Calculated properties

Ni₄SiGe₃ [No. 8] / r²SCAN+rVV10 / density of states within about 0.2 eV of the Fermi level 0.341 states/eV per atom
HfZrTi2O8 [C222], +1.5% biaxial strain in the (001) plane / PW91 (remark: doubtful) / hole mass (harmonic mean over directions) 3.008 m_e
Pb₅Ge₂Si₅ [No. 25] / DFT-PBE / density of states within about 0.4 eV of the Fermi level 0.178 states/eV per atom
LaCoCuSi2 [I-4m2] / DFT-PBE / magnetic moment 0.14 μB per atom
CdS₂ [No. 205], at the lattice parameters of ZnS₂ / DFT-PBE / shear modulus (Hill average) 30.97 GPa / Young's modulus (Hill average) 86.43 GPa / elastic constant C11 197.7 GPa / elastic constant C12 107.9 GPa / elastic constant C44 24.06 GPa
Ti₃MoS₈ [No. 187], [112̄0] axis strained uniaxially by +0.8% / PBE+D3(BJ) (remark: doubtful) / density of states within about 0.4 eV of the Fermi level 0.268 states/eV per atom
CdTe [No. 180] / BLYP+D3(BJ) / computed band gap 0.17 eV; vs experimental value: CdTe (F-43m): band gap 1.44 eV
Ag2CuSn [P3m1], at 2.5 GPa / DFT (r2SCAN) (remark: doubtful) / mean Fermi velocity 9.590 10⁵ m/s
In₂GaP₂As [No. 156] / PBE+D3(BJ) / volume 24.7 Å³ per atom
NbS₂ [No. 164] / PBE+D3(BJ) (remark: without LO-TO splitting) / highest zone-center phonon 407 cm⁻¹; vs experimental value: NbS2 (3-layer polytype, R3m): highest zone-centre phonon 450 cm⁻¹ (Raman spectroscopy)
HfZr₃O₈ [No. 6], +2.4% (001) biaxial strain, out-of-plane dimension fixed / DFT (LDA) / hole mass (harmonic mean over directions) 2.540 m_e
La₂ScAlSe₆ [No. 123] / SevenNet-l3i5+D3(BJ) (machine-learned potential) (remark: without LO-TO splitting) / highest zone-center phonon 414 cm⁻¹